{"formula": "Li₂SrSnS₄", "sg": "I4̄2m", "xc": "HSE06 hybrid DFT", "calculated direct gap E_g^dir [eV]": 3.65, "measured": "band gap 3.1 eV (powder, optical absorption edge)"}
{"formula": "MgZn₃Te₄", "sg": "I4̄2m", "xc": "r²SCANh", "calculated direct gap E_g^dir [eV]": 2.53, "theoretical density [g/cm^3]": 5.09, "decomposition energy (negative if stable) [meV per atom]": 13, "measured": "MgZn3Te4 (alloy, F-43m): band gap 2.4 eV (UV-vis-NIR transmittance)"}
{"formula": "La₃AgGeS₇", "sg": "P6₃", "xc": "HSE06 hybrid DFT", "calculated direct gap E_g^dir [eV]": 2.99, "theoretical density [g/cm^3]": 4.90, "decomposition energy (negative if stable) [meV per atom]": -36, "measured": "band gap 2.5 eV (hexagonal), density 4.966 g/cm³ (hexagonal, X-ray density)"}
{"formula": "CaNbO₄", "sg": "P1̄", "xc": "HSE06 hybrid DFT", "calculated direct gap E_g^dir [eV]": 4.76}
{"formula": "cadmium orthosilicate", "sg": "Pnma", "xc": "HSE06 hybrid DFT", "calculated direct gap E_g^dir [eV]": 3.42}
{"formula": "zinc orthogermanate", "sg": "R3̄", "xc": "HSE06 hybrid DFT", "calculated direct gap E_g^dir [eV]": 4.07, "measured": "band gap 4.68 eV"}
{"formula": "rhombohedral Bi2Te3", "sg": "R-3m", "xc": "r²SCAN+D4", "calculated direct gap E_g^dir [eV]": 0.76, "measured": "smallest direct gap 0.18 eV"}
{"formula": "BiSbTeSe₂", "sg": "R3m", "xc": "HSE06 hybrid DFT", "calculated direct gap E_g^dir [eV]": 0.73, "measured": "BiSbTeSe2 (alloy, R-3m): band gap 0.16 eV (300 K, onset of infrared transmittance)"}
{"formula": "Hf₂TiO₆", "sg": "P4₂/mnm", "xc": "HSE06 hybrid DFT", "calculated direct gap E_g^dir [eV]": 4.41, "calculated fundamental gap including spin–orbit effects [eV]": 4.35, "theoretical density [g/cm^3]": 7.84, "decomposition energy (negative if stable) [meV per atom]": 52}
{"formula": "Cd₂Sn₃O₈", "sg": "C2/m", "xc": "HSE06 hybrid DFT", "calculated direct gap E_g^dir [eV]": 2.91, "calculated fundamental gap including spin–orbit effects [eV]": 2.91}
{"formula": "indium(II) oxide", "sg": "I4/mmm", "xc": "HSE06 hybrid DFT", "calculated direct gap E_g^dir [eV]": 1.63, "calculated fundamental gap including spin–orbit effects [eV]": 1.63, "theoretical density [g/cm^3]": 5.98, "decomposition energy (negative if stable) [meV per atom]": -7}
{"formula": "stannite Cu2ZnSiTe4", "sg": "I-42m", "xc": "HSE06 hybrid DFT", "calculated direct gap E_g^dir [eV]": 1.17, "calculated fundamental gap including spin–orbit effects [eV]": 0.89, "theoretical density [g/cm^3]": 5.64, "decomposition energy (negative if stable) [meV per atom]": -7, "measured": "band gap 1.47 eV (tetragonal), band gap 1.47 eV (stannite, 300 K, direct), density 5.77 g/cm³ (stannite, 300 K, X-ray)"}
{"formula": "BaCu₂SiS₄", "sg": "P3₁21", "xc": "HSE06 hybrid DFT", "calculated direct gap E_g^dir [eV]": 3.29, "calculated fundamental gap including spin–orbit effects [eV]": 3.25, "theoretical density [g/cm^3]": 4.12, "decomposition energy (negative if stable) [meV per atom]": -39}
{"formula": "Sr₃Ge₂O₇", "sg": "P2₁/c", "xc": "HSE06 hybrid DFT", "calculated direct gap E_g^dir [eV]": 5.29, "calculated fundamental gap including spin–orbit effects [eV]": 5.29}
{"formula": "Mg₂HfO₄", "sg": "C2/m", "xc": "HSE06 hybrid DFT", "calculated direct gap E_g^dir [eV]": 5.49, "calculated fundamental gap including spin–orbit effects [eV]": 5.48}
{"formula": "LuBi₃O₆", "sg": "R3̄", "xc": "r²SCANh", "calculated direct gap E_g^dir [eV]": 3.59, "theoretical density [g/cm^3]": 8.81, "decomposition energy (negative if stable) [meV per atom]": 74}
{"formula": "Pb₇Bi₄Se₁₃", "sg": "C2/m", "xc": "HSE06 hybrid DFT", "calculated direct gap E_g^dir [eV]": 0.95, "calculated fundamental gap including spin–orbit effects [eV]": 0.33, "measured": "band gap 0.29 eV (monoclinic)"}
{"formula": "Cs₂NaRhF₆", "sg": "Fm3̄m", "xc": "HSE06 hybrid DFT", "calculated direct gap E_g^dir [eV]": 4.43, "calculated fundamental gap including spin–orbit effects [eV]": 4.33}
{"formula": "Y3BiO7", "sg": "Cmcm", "xc": "HSE06 hybrid DFT", "calculated direct gap E_g^dir [eV]": 3.12}
{"formula": "La₃Al₅O₁₂ garnet", "xc": "HSE06 hybrid DFT", "calculated direct gap E_g^dir [eV]": 5.24, "calculated fundamental gap including spin–orbit effects [eV]": 5.23, "theoretical density [g/cm^3]": 5.21, "decomposition energy (negative if stable) [meV per atom]": 55}
{"formula": "Th₃AsN₃", "sg": "R3m", "xc": "HSE06 hybrid DFT", "calculated direct gap E_g^dir [eV]": 1.62, "calculated fundamental gap including spin–orbit effects [eV]": 1.42}
{"formula": "Rb₂LiSbCl₆", "sg": "Fm3̄m", "xc": "HSE06 hybrid DFT", "calculated direct gap E_g^dir [eV]": 4.19, "calculated fundamental gap including spin–orbit effects [eV]": 3.51}
{"formula": "K₃Ag₃As₂", "sg": "R3̄m", "xc": "HSE06 hybrid DFT", "calculated direct gap E_g^dir [eV]": 1.82, "calculated fundamental gap including spin–orbit effects [eV]": 1.76, "theoretical density [g/cm^3]": 4.30, "decomposition energy (negative if stable) [meV per atom]": -62}
{"formula": "Ti₂V₄O₉", "sg": "C2/c", "xc": "r²SCAN+U+rVV10", "calculated direct gap E_g^dir [eV]": 0.62}
{"formula": "BaTm₂Te₄", "sg": "Pnma", "xc": "HSE06 hybrid DFT", "remark": "4f levels left out", "calculated direct gap E_g^dir [eV]": 1.35, "calculated fundamental gap including spin–orbit effects [eV]": 1.12}
{"formula": "PbCu₂O₂", "sg": "C2/c", "xc": "HSE06 hybrid DFT", "calculated direct gap E_g^dir [eV]": 1.91, "calculated fundamental gap including spin–orbit effects [eV]": 1.72, "theoretical density [g/cm^3]": 7.83, "decomposition energy (negative if stable) [meV per atom]": 0, "measured": "band gap 1.7 eV (powder, optical measurement)"}
{"formula": "Bi₁₃O₂₀", "sg": "P23", "xc": "r²SCAN+rVV10", "calculated direct gap E_g^dir [eV]": 0.88}
{"formula": "Li₂Ti₄O₇(OH)", "sg": "Pc", "xc": "r2SCAN meta-GGA", "calculated direct gap E_g^dir [eV]": 0.26}
{"formula": "pyrochlore Yb₂V₂O₇", "xc": "HSE06 hybrid DFT", "calculated direct gap E_g^dir [eV]": 2.23}
{"formula": "LiGeSbTe₃", "sg": "P3m1", "xc": "HSE06 hybrid DFT", "calculated direct gap E_g^dir [eV]": 1.19}
{"formula": "Cu₂InAlSe₂S₂", "sg": "P1", "xc": "r²SCANh", "calculated direct gap E_g^dir [eV]": 1.64, "calculated fundamental gap including spin–orbit effects [eV]": 1.63, "theoretical density [g/cm^3]": 4.78, "decomposition energy (negative if stable) [meV per atom]": 41}
{"formula": "Rb₂Cu₂SnTe₄", "sg": "Ibam", "xc": "HSE06 hybrid DFT", "calculated direct gap E_g^dir [eV]": 1.24, "calculated fundamental gap including spin–orbit effects [eV]": 1.05}